DFT results

1. PaMo6S8 (R-3): DFT (r2SCAN) computed least direct gap 0.52 eV
2. Tm₂SeS₂ (C2, No. 5): hybrid DFT (HSE06) (remark: 4f levels left out) computed least direct gap 3.32 eV
3. YHfO3F (Fd-3m): r2SCANh computed least direct gap 5.66 eV, computed band gap with spin-orbit coupling 5.63 eV, density 7.84 g/cm³, energy above competing phases 155 meV/atom
4. Ba₂ZnBi₂ (Ibam, No. 72): hybrid DFT (HSE06) computed least direct gap 0.85 eV
5. CaBe₂N₂ (I4/mcm, No. 140): hybrid DFT (HSE06) computed least direct gap 3.78 eV, density 2.73 g/cm³, energy above competing phases -90 meV/atom
6. Na₄Cu₂S₃ (C2/m, No. 12): hybrid DFT (HSE06) computed least direct gap 2.81 eV
7. Li4BrCl3 (I-42m): r2SCANh computed least direct gap 6.93 eV, density 2.07 g/cm³
8. K₂TlFe₃O₆ (C2, No. 5): hybrid DFT (HSE06) computed least direct gap 3.31 eV
9. Cs₃Cr₂I₃Br₆ (R3m, No. 160): DFT (PBE) computed least direct gap 1.46 eV
10. RbF3 (R-3m): hybrid DFT (HSE06) computed least direct gap 4.27 eV
11. SiO₂ (P3₁21, No. 152): hybrid DFT (HSE06) computed least direct gap 7.77 eV [measured: SiO2 (P42/mnm): optical gap 8.75 eV (single crystal, 290 K, optical absorption threshold)]
12. Cu₂Al₃AsSe₄ (I4̄m2, No. 119): hybrid DFT (HSE06) computed least direct gap 1.82 eV